Task: estimate the PET-OMAD-S (machine-learned potential) result for W₃GeSi₅ (Cm).
Answer: formation enthalpy -0.36 eV per atom

Q: What does DFT-r2SCAN give for Cu₃PS₄ (Pc) (remark: doubtful: it includes the strain energy of another functional's geometry)?
A: The formation enthalpy is -0.24 eV per atom.

Q: What does PBE+D3(BJ) give for Sn₄S₅Se₃ (Cm) (Cm order with 46% unlike pairs)?
A: The formation enthalpy is -0.46 eV per atom.

Q: What does DFT-PBE give for SnSiO₄ (Pmmm)?
A: The formation enthalpy is -1.89 eV per atom.

Q: What does PET-MAD-S 1.6 (machine-learned potential) give for PbGeSeS₃ (P1)?
A: The formation enthalpy is -0.25 eV per atom.

Q: What does PBE+D3(BJ) give for InGa7Te3Se5 (P3m1)?
A: The formation enthalpy is -0.44 eV per atom.

Task: estimate the AM05 result for LuNbO4 (P2/c).
Answer: formation enthalpy -3.26 eV per atom

Q: What does DFT-PBEsol give for LaYOsMg (F4̄3m)?
A: The formation enthalpy is -0.01 eV per atom.

Task: estimate the RPBE result for TiCu (P6̄m2).
Answer: formation enthalpy 0.12 eV per atom
Experimentally, TiCu (P4/nmm) has a formation enthalpy of -22.25 kJ/mol (calorimetry).

Task: estimate the DFT-PBEsol result for Al4In7GaN12 (P3m1).
Answer: formation enthalpy -0.43 eV per atom

Task: estimate the rev-vdW-DF2 result for SnGe3Te4 (Pm).
Answer: formation enthalpy -0.11 eV per atom

Task: estimate the DFT-PBE result for NbAl2 (Fm-3m).
Answer: formation enthalpy 0.45 eV per atom